Calculated properties

formula, symmetry, case, lab value, functional, remark, result
C12H10I2ZnN2O4, P-1, -, -, HSE06+D3, -, calculated smallest direct gap 2.580 eV
ZrTeS4, P2/m, -, -, vdW-DF3-opt1, -, calculated smallest direct gap 1.006 eV
M'-type YTaO4, -, -, YTaO4 (C2/c): band gap = 5.0 eV (transmittance), HSE06@PBE, -, calculated smallest direct gap 6.378 eV
ordered TiFeRhAl0.5Ga0.5, P-4m2, -, -, TPSS, doubtful: the gap is so narrow that the bands may be crossed or inverted, calculated smallest direct gap 0.059 eV
6H-SiC, P63mc, +0.75% shear strain between [1-100] and [11-20], "unstrained SiC (3C, F-43m): smallest direct gap = 6.0 eV (298 K); unstrained SiC (6H, P63mc): hole mass = 1 m_e (single overall value)", DFT-HSE06, -, calculated smallest direct gap 4.136 eV; hole mass (harmonic mean over directions) 0.587 m_e; median energy of the optical transitions 8.900 eV; energy relative to the unstrained cell 0.372 meV/atom; shear stress 1.547 GPa
C4H10F4SiS2, P2_1/c, keeping the C4H10F4GeS2 lattice, -, HSE06+D3, -, calculated smallest direct gap 6.716 eV
ordered Ge0.5Si0.5O2, P-42_1m, -, -, SCAN, -, calculated smallest direct gap 3.713 eV
ordered KAlS1.5Te0.5, C2, keeping the Ag2Al2S3Te lattice, -, N12-SX, -, calculated smallest direct gap 4.163 eV; hole mass (harmonic mean over directions) 0.849 m_e
ordered Mg0.5Zn0.5SnP2O8, C2/m, -, -, mBEEF, -, calculated smallest direct gap 3.806 eV
ordered K0.5Rb2.5AgBr2, C2/m, uniaxial strain ε = -0.75% along [100], -, DFT-r2SCAN, -, calculated smallest direct gap 2.234 eV
tetragonal LaVO4, I41/amd, -, -, TPSS, -, calculated smallest direct gap 3.192 eV
As2SnTeSe4, P1, keeping the Sb2SnTeSe4 lattice, -, GW (G0W0 from HSE06), -, calculated smallest direct gap 2.131 eV